Simulation summary

VPd7 (Fm-3m) | DFT (r2SCAN) | density ρ: 11.14 g cm⁻³ | mean nearest-neighbor separation: 2.758 Å | lattice parameter a: 7.800 Å | average Pd-site bond length (12 nearest neighbors): 2.758 Å
LiCuBi2Se4 (P2/m) | DFT (r2SCAN) | density ρ: 7.203 g cm⁻³ | mean nearest-neighbor separation: 2.791 Å | lattice parameter a: 6.874 Å | b lattice parameter: 4.068 Å | lattice constant c: 7.067 Å | conventional unit cell angle β: 110.2 °
LaMn2SiGeC (P4mm) | DFT (r2SCAN) | density ρ: 6.354 g cm⁻³ | mean nearest-neighbor separation: 2.324 Å | lattice parameter a: 4.103 Å | lattice constant c: 5.611 Å | average Mn-site bond length (2 nearest neighbors): 2.052 Å
PbSnTe2 (Pmmm) | hybrid DFT (HSE06) | density ρ: 7.238 g cm⁻³ | mean nearest-neighbor separation: 3.195 Å | lattice parameter a: 4.548 Å | b lattice parameter: 6.433 Å | lattice constant c: 13.67 Å
Cs3AlF6 (Fm-3m) | hybrid DFT (HSE06) | density ρ: 4.414 g cm⁻³ | mean nearest-neighbor separation: 2.229 Å | lattice parameter a: 9.330 Å | average Al-site bond length (6 nearest neighbors): 1.826 Å [expt.: a = 9.323 Å (diffraction)]
AgLiCdSiSe4 (I-4) | DFT-PBEsol | density ρ: 4.900 g cm⁻³ | mean nearest-neighbor separation: 2.403 Å | lattice parameter a: 5.744 Å | lattice constant c: 11.73 Å | average Li-site bond length (4 nearest neighbors): 2.497 Å
Nb2Ru5 (R-3m) | DFT (r2SCAN) | density ρ: 11.08 g cm⁻³ | mean nearest-neighbor separation: 2.677 Å | lattice parameter a: 2.742 Å | lattice constant c: 47.72 Å | average Nb-site bond length (12 nearest neighbors): 2.801 Å
La2NOCl (P3m1) | DFT-PBEsol | density ρ: 5.617 g cm⁻³ | mean nearest-neighbor separation: 2.498 Å | lattice parameter a: 4.041 Å | lattice constant c: 7.176 Å | average La-site bond length (4 nearest neighbors): 2.379 Å
Y2Pt2In (Immm) | DFT (r2SCAN) | density ρ: 10.31 g cm⁻³ | mean nearest-neighbor separation: 2.788 Å | lattice parameter a: 4.555 Å | b lattice parameter: 5.824 Å | lattice constant c: 8.291 Å | average Pt-site bond length (first coordination sphere): 2.649 Å
RbTlRuF6 (F-43m) | DFT (r2SCAN) | density ρ: 5.388 g cm⁻³ | mean nearest-neighbor separation: 2.174 Å | lattice parameter a: 8.538 Å | average Rb-site bond length (12 nearest neighbors): 3.026 Å
Zr4NiPdGe2Si2 (Cm) | DFT (r2SCAN) | density ρ: 7.172 g cm⁻³ | mean nearest-neighbor separation: 2.541 Å | lattice parameter a: 10.19 Å | b lattice parameter: 3.918 Å | lattice constant c: 9.630 Å | conventional unit cell angle β: 118.3 °
CuHgTlTe3 (Cm) | DFT (r2SCAN) | density ρ: 7.197 g cm⁻³ | mean nearest-neighbor separation: 2.669 Å | lattice parameter a: 15.03 Å | b lattice parameter: 4.521 Å | lattice constant c: 6.386 Å | conventional unit cell angle β: 115.1 °
HfMn2Ga4 (Immm) | DFT-PBEsol | density ρ: 8.976 g cm⁻³ | mean nearest-neighbor separation: 2.517 Å | lattice parameter a: 2.952 Å | b lattice parameter: 4.100 Å | lattice constant c: 17.34 Å | average Mn-site bond length (7 nearest neighbors): 2.592 Å
In2GaBP4 (Amm2) | hybrid DFT (HSE06) | density ρ: 4.455 g cm⁻³ | mean nearest-neighbor separation: 2.232 Å | lattice parameter a: 7.732 Å | b lattice parameter: 7.625 Å | lattice constant c: 10.98 Å
Ni6N (P-31m) | DFT-PBEsol | density ρ: 8.786 g cm⁻³ | mean nearest-neighbor separation: 1.832 Å | lattice parameter a: 4.371 Å | lattice constant c: 4.183 Å | average Ni-site bond length (first coordination sphere): 1.832 Å
NbAlCo (P63/mmc) | DFT (r2SCAN) | density ρ: 7.021 g cm⁻³ | mean nearest-neighbor separation: 2.535 Å | lattice parameter a: 4.302 Å | lattice constant c: 5.277 Å | average Al-site bond length (14 nearest neighbors): 2.788 Å
3R-CaSi2 (R-3m) | DFT (r2SCAN) | density ρ: 2.374 g cm⁻³ | mean nearest-neighbor separation: 2.640 Å | lattice parameter a: 3.837 Å | lattice constant c: 15.84 Å | average Si-site bond length (7 nearest neighbors): 2.806 Å [expt.: a = 3.825, c = 15.882 Å (3-layer polytype, powder X-ray diffraction); CaSi2 (C12, R-3m): density 2.5 g/cm³]
Ba4CoCuSi6 (Fmm2) | DFT-PBEsol | density ρ: 4.836 g cm⁻³ | mean nearest-neighbor separation: 2.676 Å | lattice parameter a: 8.210 Å | b lattice parameter: 9.893 Å | lattice constant c: 14.21 Å | average Co-site bond length (3 nearest neighbors): 2.272 Å
YScCS (P63mc) | DFT (r2SCAN) | density ρ: 4.279 g cm⁻³ | mean nearest-neighbor separation: 2.489 Å | lattice parameter a: 3.583 Å | lattice constant c: 12.42 Å | average S-site bond length (6 nearest neighbors): 2.759 Å
YAgSe2 (R-3m) | DFT (r2SCAN) | density ρ: 6.098 g cm⁻³ | mean nearest-neighbor separation: 2.883 Å | lattice parameter a: 4.150 Å | lattice constant c: 19.43 Å | average Y-site bond length (6 nearest neighbors): 2.875 Å [expt.: YAgSe2 (orthorhombic, AgErSe2 type, P212121): density 5.79 g/cm³ (X-ray density)]
Cr3NiSi4 (R3) | DFT-PBEsol | density ρ: 5.863 g cm⁻³ | mean nearest-neighbor separation: 2.298 Å | lattice parameter a: 6.438 Å | lattice constant c: 7.740 Å | average Cr-site bond length (13 nearest neighbors): 2.590 Å
Fe3Cu2 (R-3m) | DFT-PBEsol (remark: not the ground state) | density ρ: 9.185 g cm⁻³ | mean nearest-neighbor separation: 2.427 Å | lattice parameter a: 2.454 Å | lattice constant c: 30.64 Å | average Fe-site bond length (12 nearest neighbors): 2.453 Å
Ti6W5Al (Immm) | DFT (r2SCAN) | density ρ: 10.66 g cm⁻³ | mean nearest-neighbor separation: 2.677 Å | lattice parameter a: 4.547 Å | b lattice parameter: 6.321 Å | lattice constant c: 13.37 Å | average Al-site bond length (8 nearest neighbors): 2.812 Å
Hg5Zn2Se3Te4 (R3m) | DFT (r2SCAN) | density ρ: 7.212 g cm⁻³ | mean nearest-neighbor separation: 2.671 Å | lattice parameter a: 4.438 Å | lattice constant c: 76.16 Å | average Hg-site bond length (4 nearest neighbors): 2.748 Å
UNiAs2 (P4/nmm) | DFT-PBEsol (remark: not the ground state) | density ρ: 10.88 g cm⁻³ | mean nearest-neighbor separation: 2.619 Å | lattice parameter a: 3.903 Å | lattice constant c: 8.944 Å | average Ni-site bond length (4 nearest neighbors): 2.415 Å
Ni2Cu2InSn (P-6m2) | DFT (r2SCAN) | density ρ: 9.309 g cm⁻³ | mean nearest-neighbor separation: 2.537 Å | lattice parameter a: 4.334 Å | lattice constant c: 5.241 Å | average Sn-site bond length (11 nearest neighbors): 2.702 Å
Zr2TiCo3Cu6 (Cmcm) | DFT (r2SCAN) | density ρ: 8.427 g cm⁻³ | mean nearest-neighbor separation: 2.470 Å | lattice parameter a: 8.217 Å | b lattice parameter: 15.01 Å | lattice constant c: 5.040 Å
Mn4CrSi3 (I4/mcm) | DFT (r2SCAN) (remark: doubtful) | density ρ: 6.000 g cm⁻³ | mean nearest-neighbor separation: 2.405 Å | lattice parameter a: 9.208 Å | lattice constant c: 4.648 Å | average Mn-site bond length (15 nearest neighbors): 2.740 Å
VRhCoPd (Pmmm) | DFT-PBEsol (remark: doubtful) | density ρ: 10.44 g cm⁻³ | mean nearest-neighbor separation: 2.592 Å | lattice parameter a: 3.661 Å | b lattice parameter: 3.670 Å | lattice constant c: 3.778 Å | average Pd-site bond length (12 nearest neighbors): 2.619 Å
MnZn (P4/mmm) | DFT-PBEsol | density ρ: 7.832 g cm⁻³ | mean nearest-neighbor separation: 2.593 Å | lattice parameter a: 2.690 Å | lattice constant c: 3.526 Å | average Mn-site bond length (12 nearest neighbors): 2.625 Å
SbB2N3 (P63/m) | r2SCAN+rVV10 | density ρ: 4.518 g cm⁻³ | mean nearest-neighbor separation: 1.584 Å | lattice parameter a: 4.967 Å | lattice constant c: 6.379 Å | average Sb-site bond length (3 nearest neighbors): 2.188 Å
Rh3Zn2Bi (P-3m1) | DFT (r2SCAN) | density ρ: 11.72 g cm⁻³ | mean nearest-neighbor separation: 2.597 Å | lattice parameter a: 4.389 Å | lattice constant c: 5.507 Å | average Bi-site bond length (8 nearest neighbors): 2.721 Å